Formula, Space group, System, Functional, Remark, Result, measured
MoNbSi, P3m1, -, r2SCAN, -, volume 16.6 Å³/atom, -
β-LiAl, Fd-3m, at 20 GPa, PBEsol, doubtful, resistivity at 300 K 29.6 μΩ cm, "LiAl (NaTl type, Fd-3m) at ambient pressure: resistivity = 10 μΩ cm (approximate value)"
zinc silicon nitride, R3m, -, r2SCAN, doubtful: it includes the strain energy of another functional's geometry, formation energy -0.67 eV/atom, -
sphalerite zinc telluride, -, -1.5% biaxial (110) strain at constant perpendicular cell length, PBE, -, electron effective mass 0.10 m_e, unstrained ZnTe (F-43m): electron mass = 0.12 m_e (weighted average over directions)
zinc blende boron monophosphide, F-43m, -, PBEsol, -, mean lattice thermal conductivity at 300 K 504.0 W/(m K); mean lattice thermal conductivity at 300 K with a single isotope of each element 564.0 W/(m K), thermal conductivity = 490 W/(m K)
LaAlGe, I41md, at 1.5 GPa, PBEsol, -, change in volume -1.829 %, -
L11 PtCu, -, under an applied pressure of 10 GPa, MACE-MPA-0 (machine-learned potential), -, volume 13.4 Å³/atom, -
BAlN2, P-4m2, -, PET-OMAD-S (machine-learned potential), -, mean lattice thermal conductivity at 300 K 109.8 W/(m K); lattice thermal conductivity across the c axis at 300 K 120.2 W/(m K); lattice thermal conductivity along the c axis at 300 K 89.04 W/(m K); mean lattice thermal conductivity at 300 K with a single isotope of each element 112.4 W/(m K), -
GaBP2, R3m, ε_biax = +2% in the (0001) plane, LDA, -, theoretical smallest direct gap 1.050 eV, -
silicon(IV) selenide, I-42d, -, PET-OMAD-S (machine-learned potential), -, volume 25.4 Å³/atom, SiSe2 (Ibam): volume = 28.25 Å³/atom (diffraction)
zinc blende beryllium telluride, -, -, PBEsol, -, lattice constant a 5.610 Å; density 5.140 g/cm³; mean distance to the nearest neighbour 2.429 Å; shortest distance from Te to its first shell of neighbours 2.429 Å; longest distance from Te to its first shell of neighbours 2.429 Å, "a = 5.61 Å (sphalerite), density = 5.09 g/cm³"
Ti2CuAl, I4/mmm, -, PET-MAD-S 1.6 (machine-learned potential), -, formation energy -0.27 eV/atom, -